## ordered In0.25Al0.75Bi in I-42m
r2SCAN meta-GGA results
D_calc: 6.36 g cm⁻³
energy relative to competing phases: 4 meV atom⁻¹
atomisation energy per atom: 2.81 eV per atom
D(E_F): 0.00 per eV per atom

## Pt3Zr3Sc2 in P6_3/mcm
DFT (PBEsol) results
magnetization M: 0.00 μB per atom

## WTiMg3N5 in Cm
r2SCAN meta-GGA results
transparency bandwidth above the lowest plasmon energy: 0.00 eV
hyperbolic bandwidth: 1.13 eV
C*_ab: 9
L*: 59
CIELAB a*: -2
yellowness (b*): -9

## silica (SiO2) in C2/c
HSE06 hybrid DFT results
theoretical smallest direct gap: 7.78 eV
expt.: SiO2 (P42/mnm): optical gap 8.75 eV (single crystal, 290 K, optical absorption threshold)

## Hg4Cd4PoTe7 in F-43m, start: HSE06
G0W0@HSE06 with spin-orbit coupling results
G₀W₀ margin of the topological class: 0.24 eV
E_inv (G0W0, negative for inverted bands): 0.24 eV

## Mo2O3(PO4)2 in Fmm2
r2SCAN meta-GGA results
atomic volume: 13.7 A^3/atom
expt.: Mo2O3(PO4)2 (Pnma): volume 13.79 Å³/atom (diffraction)

## thallium triiodide (TlI3) in P-3c1
r2SCAN+rVV10 results
magnetization M: 0.00 μB per atom

## Ni3Zn10O16 in Pmn2_1
r2SCAN+U results
D_calc: 6.17 g cm⁻³

## KMn2As2 in I4/mmm
DFT (PBEsol) results
lowest principal resistivity ρ_min at room temperature (phonon scattering only): 61.35 μΩ cm
unsigned mean current spin polarisation with phonon scattering alone: 0.00 %
largest phonon-limited transport spin polarisation along any direction: 0.00 %

## NiPd2S3 in P42/mmc, temperature: 300
Boltzmann equation in PET-MAD, on a structure that the potential relaxed and DFT didn't results
average phonon thermal conductivity at room temperature from Boltzmann transport with an ML potential: 21.14 W/m·K
maximum directional lattice thermal conductivity κ_lat at room temperature (BTE with MLIP force constants): 26.82 W/m·K
MLIP-BTE phonon thermal conductivity at room temperature, minimised over all directions: 9.77 W/m·K
lattice thermal conductivity anisotropy ratio κ_max/κ_min at room temperature (BTE, machine-learned potential): 2.74
average isotopically pure lattice thermal conductivity at room temperature (BTE, machine-learning potential): 22.68 W/m·K
phonon ⟨Γ/ω⟩ at room temperature (MLIP, BTE): 0.48 %

## ordered Cd0.5Zn0.5P2 in Pc
HSEsol results
high-frequency dielectric constant: 8.37
lowest zone-center optical phonon frequency: 70 cm^-1
frequency of the highest optical mode at the Γ point (LO–TO splitting included): 490 cm^-1

## InCsGe2Br6 in R3
r2SCAN+rVV10 results
atomic volume: 34.2 A^3/atom